Calculated properties

crystal, symmetry, case, theory, remark, net magnetic moment [μB per atom], measured
O6RuSnSr2, "I4/m, tetragonal", at 2.5 GPa, HSEsol, -, 0.20, -
CrNaSe2, "C2/m, monoclinic", -, HSE03, not the ground state, 0.00, "CrNaSe2 (R-3m): saturation moment per atom = 0.75 μB (single crystal, in a saturating field, 2 K, SQUID magnetometry)"
F3LiV, "R-3, rhombohedral", -, PBE+U, -, 0.00, -
Y2MnFeO6, P-6m2, -, r²SCAN, not the ground state, 0.89, -
iron, "I4/mmm, tetragonal", +2% biaxial strain in the (001) plane, SCAN, -, 0.00, "Fe (bct, I4/mmm): saturation moment per atom = 2.2 μB (40 K, 0.8 nm film on MgO(001), Au capped, polarised neutron reflection)"
HgMn2Sn, "Pmmm, orthorhombic", -, GGA-PBE, not the ground state, 1.73, -
BaBi2Mn2, "I4/mmm, tetragonal", +3.6% biaxial strain in the (100) plane, GGA-PBE, -, 0.00, -
NbO8TiV2, "Pmmm, orthorhombic", at 5 GPa, AM05+U, -, 0.23, -
CdNi2O4, "Fd-3m, cubic", spins ferromagnetic, PBE+U, -, 0.29, -
CrNbSe2, "P-6m2, hexagonal", -1% biaxial strain in the (10-10) plane, RPBE, not the ground state, 1.05, -
Ba2O6PbRu, "P4/mmm, tetragonal", "+3.6% uniaxial strain along [100], other dimensions held", GGA-PBE, -, 0.28, -
Fe3Ni2, "I4/mmm, tetragonal", -, GGA-PBEsol, doubtful, 1.84, "Fe0.6Ni0.4 (alloy, Fm-3m): saturation moment per atom = 1.78 μB (magnetisation)"